Task: estimate the TM result for full-Heusler HfNi2Sn.
Answer: theoretical Eg 0.00 eV
When it is measured, the band gap is 0 eV (Heusler, a metal, no gap).

Q: What does GGA-PBEsol give for InCrO3 (R-3)?
A: The directional harmonic mean hole mass ⟨1/mh*⟩⁻¹ is 2.528 m_0, the isotropic shear modulus μ (Hill approximation) is 77.09 GPa, the aggregate Young's modulus Y (VRH) is 204.1 GPa, the elastic stiffness constant C11 is 316.8 GPa, the elastic stiffness constant C12 is 162.0 GPa and the elastic stiffness constant C13 is 135.4 GPa.

Q: What does r²SCAN give for Ce3TiSb5 (P63/mcm)?
A: The N(E) within ~0.4 eV of EF is 0.719 states/eV per atom, the spin polarization near EF is 56.18 % and the maximum local spin moment is 0.968 μ_B.
Experimentally, it has an ordered moment of 2.15 μB (for Ce, the greatest amplitude in two coexisting magnetic phases, at 1.5 K, by neutron diffraction, on a powder).

Task: estimate the GGA-PBEsol result for LaPd7As2 (I4/mmm).
Answer: bulk modulus 144 GPa

Q: What does r²SCAN-L give for the (110) surface of Tl2GeF6 (Fm-3m) (12.0 Å film)?
A: The theoretical minimum direct band gap is 5.040 eV.

Q: What does HSE12s give for the (010) surface of Sr3InAlSi2 (Imm2) (7.2 Å film)?
A: The E_vac − EF is 3.24 eV.

Task: estimate the r²SCAN result for MnPdPt4 (C2/m) (remark: not the ground state).
Answer: ρ 17.26 g/cm³, average nearest-neighbor distance ⟨dNN⟩ 2.747 angstrom, length of lattice vector a 4.794 angstrom, unit-cell parameter b 8.397 angstrom, cell parameter along the c axis 4.791 angstrom and β (conventional cell) 110.0 deg

Task: estimate the GGA-PBEsol result for BaCuSi (P4/nmm).
Answer: elastic stiffness constant C33 16.25 GPa, elastic stiffness constant C44 7.11 GPa, isotropic Poisson ratio (VRH) 0.227, polycrystalline longitudinal sound velocity 2.871 km/s, polycrystalline transverse sound velocity 1.706 km/s and Debye temperature ΘD from the average sound velocity 187.7 K

Q: What does MACE-MPA-0 (machine-learned potential) give for MgHgO2 (C2/c)?
A: The mean atomic volume is 13.7 Å^3/atom.

Q: What does HSE12s give for the (11-20) KPF6 surface (R-3) (7.3 Å film)?
A: The theoretical minimum direct band gap is 10.42 eV.

Q: What does SevenNet-l3i5 (machine-learned potential) give for FeGa2Al6 (P-62m)?
A: The elastic stiffness constant C44 is 10.63 GPa, the isotropic Poisson ratio (VRH) is 0.423, the polycrystalline longitudinal sound velocity is 4.566 km/s, the polycrystalline transverse sound velocity is 1.667 km/s and the Debye temperature ΘD from the average sound velocity is 225.1 K.

Q: What does GGA-PBEsol give for a slab cut parallel to the (11-20) plane of Y2PtAs2 (about 8 Å thick (on the ordered crystal's own axes))?
A: The EA is 3.83 eV.